DFT results

Formula & Symmetry & System & Theory & Remark & Result & experiment \\
\hline
rhombohedral Al7P3As4 & R3m & V_As⁰ defect (site 4 of 4), 42-atom cell & rev-vdW-DF2 & doubtful & calculated widest gap near the Fermi level 0.602 eV & - \\
Sb2Se2Te & R-3m & Li substituting for Sb, 1 in 26 & PET-OMat-S (machine-learned potential) & doubtful: it includes the strain energy of another functional's geometry & substitution energy -1.08 eV & - \\
monoclinic AgAuCuSn intermetallic & P21/m & (100) facet, 10.2 Å film & DFT (r2SCAN) & - & mean distance to the nearest neighbour 2.717 Å; distance between the film's outermost nuclei 8.946 Å; shortest distance between two atoms 2.640 Å & - \\
M-YTaO4 & C2/c & - & M06 & - & calculated widest gap near the Fermi level 6.619 eV; calculated gap between filled and empty levels 6.619 eV & optical gap = 5.0 eV (single crystal, absorption edge from Tauc plots of polarized transmittance) \\
tetragonal magnesium vanadium oxide (MgVO2) & I41/amd & Zr_V defect, 1 in 8 & PBEsol+DMFT & - & largest lasting moment of a d shell in the paramagnet 2.888 μB; largest instantaneous moment of a d shell 2.966 μB & - \\
monoclinic niobium cobalt bismuth antimonide (Nb6Co2BiSb) & Pm & - & r2SCAN+rVV10 & - & volume 18.0 Å³ per atom & - \\
orthorhombic Nb5Ir7 intermetallic & Pmm2 & Ta_Nb defect (site 2 of 3), 20% Ta & DFT-PBEsol & - & density of states within about 0.4 eV of the Fermi level 0.781 states/eV per atom & - \\
hexagonal titanium cobalt selenide (Ti6CoSe2) & P-62m & - & DFT-PBEsol & - & lowest optical phonon at the zone centre (negative if imaginary) 148.5 cm⁻¹ & - \\
Ag2Cu & P4/nmm & (101) surface, 8.2 Å film & DFT-PBEsol & - & work function 4.47 eV & - \\
hexagonal scandium zirconium tin carbide (ScZrSnC) & P63mc & (11-20) facet, 5.0 Å film & hybrid DFT (HSE06) & - & calculated band gap 0.00 eV & - \\
rhombohedral Y2Ir3Zn intermetallic & R-3m & - & optB88-vdW & - & density of states within about 0.4 eV of the Fermi level 0.698 states/eV per atom & - \\
orthorhombic MgY3Pd2CuAl2(010) surface & Amm2 & 6.2 Å film & DFT-PBEsol & - & work function 3.03 eV & - \\
monoclinic CoCu4Al5 intermetallic & C2/m & (100) facet, 15.0 Å film & hybrid DFT (HSE06) & - & density of states within about 0.2 eV of the Fermi level 0.300 states/eV per atom & - \\
tetragonal Ti2NbAl5 intermetallic & I4/mmm & Zn_Al defect (next to 8 Al and 4 Nb), 1 in 25 & DFT-PBEsol & - & substitution energy 0.09 eV & - \\
Mo4Cr3 & I4/mmm & (100) surface, 6.0 Å film & hybrid DFT (HSE06) & - & work function 3.75 eV & - \\
tetragonal Zr2TiAu intermetallic & P4/mmm & - & r2SCAN+SOC & doubtful: it includes the strain energy of another functional's geometry & energy of formation -0.32 eV per atom & - \\